Computed values

PBEsol run on CoWP (space group Pnma), uniaxial [010] strain of +3%, laterally clamped finished: electronic DOS in a window of about ±0.4 eV centered on the Fermi energy = 0.617 states/eV per atom, uniaxial stress (tension positive) = 11.41 GPa
r²SCAN run on Al4ZrC4 (space group P-3m1), at p = 16 GPa finished: unit-cell parameter a = 3.260 Å, c = 21.42 Å, theoretical density = 4.165 g/cm³, mean nearest-neighbour distance = 1.990 Å, smallest first-neighbour distance of aluminum = 1.868 Å, d_max from Al to its first coordination shell = 2.121 Å [measured: Al4ZrC4 (P-3m1) at ambient pressure: a = 3.325, c = 21.972 Å (X-ray powder diffraction)]
r²SCAN run on MoSeTe, sheet, +3.6% equibiaxial in-plane strain finished: electron effective mass m* = 0.46 m_0
vdW-DF-cx run on ordered Sn0.2Si0.3Ge0.5 (space group Imm2), +1.5% uniaxial strain parallel to [010] finished: volume = 24.6 A^3/atom
PBE run on La2ScAlO6 (space group R-3), +1.6% isotropic strain within the (0001) plane finished: unit-cell parameter a = 5.707 Å, c = 13.41 Å, theoretical density = 5.871 g/cm³, mean nearest-neighbour distance = 2.068 Å, smallest first-neighbour distance of oxygen = 1.955 Å, d_max from O to its first coordination shell = 2.112 Å
PET-OMat-S (machine-learned potential) run on CuPTe2 (space group R-3m) finished: C44 = 37.41 GPa, isotropic Poisson ratio (VRH) = 0.310, longitudinal wave velocity of the polycrystalline aggregate = 4.034 km/s, transverse elastic wave velocity in the polycrystal = 2.116 km/s, θD from the mean sound velocity = 251.6 K
PBEsol run on Sr2HfMnO6 (space group P4/mmm) (remark: not the ground state) finished: net spin moment = 0.30 μB/atom
PBEsol run on CaTe (space group Pm-3m) finished: theoretical density = 4.834 g/cm³, mean nearest-neighbour distance = 3.344 Å, unit-cell parameter a = 3.862 Å, minimum Ca–neighbor distance d_min = 3.344 Å [measured: CaTe (B1, Fm-3m): density 4.33 g/cm³]
PBE run on FeCoB2 (space group Pmn21), -1.5% biaxial strain in the (010) plane, other dimensions held finished: mean nearest-neighbour distance = 1.941 Å, smallest first-neighbour distance of iron = 2.106 Å, d_max from Fe to its first coordination shell = 2.136 Å
LDA run on SiC (carborundum) (space group P-6m2) finished: electronic DOS in a window of about ±0.2 eV centered on the Fermi energy = 0.287 states/eV per atom, mean magnitude of the group velocity on the Fermi surface = 10.82 10⁵ m/s
rev-vdW-DF2 run on Sn4SSeTe2 (space group P2/m), -3% biaxial strain in the (001) plane finished: E(ε) − E(0) = 10.87 meV atom⁻¹, average in-plane stress (tensile positive) = -2.035 GPa
PBEsol run on Ge4S5Se2Te (space group Cm), on the lattice of Sn4S5Se2Te finished: mean nearest-neighbour distance = 2.500 Å, mean distance d_avg of the 6 nearest atoms from the Ge site = 2.592 Å
PBE+U run on Mg2MnFe2O5 (space group P1) finished: net spin moment = 0.00 μB/atom
PBE run on Zn3InGaO6 (space group R3m) finished: theoretical band gap = 0.95 eV [measured: Zn3InGaO6 (amorphous): optical gap 2.95 eV (298 K, nominal target composition, film Zn content differs, Tauc plot)]
LDA run on marcasite-type iron diphosphide, +3% isotropic strain within the (001) plane (remark: doubtful: the gap is so narrow that the bands may be inverted) finished: hole eff. mass (directional harmonic avg.) = 3.661 m_0
GW (G0W0 from PBE) run on ordered Hf0.5Ti0.5O2 (space group I-4m2), +2% (001) biaxial strain, out-of-plane dimension fixed finished: theoretical band gap = 3.80 eV [measured: Hf0.5Ti0.5O2 (orthorhombic, Pbcn): optical gap 3.42 eV (film, annealed, indirect allowed transition, XPS Hf:Ti 0.38:0.62, optical absorption)]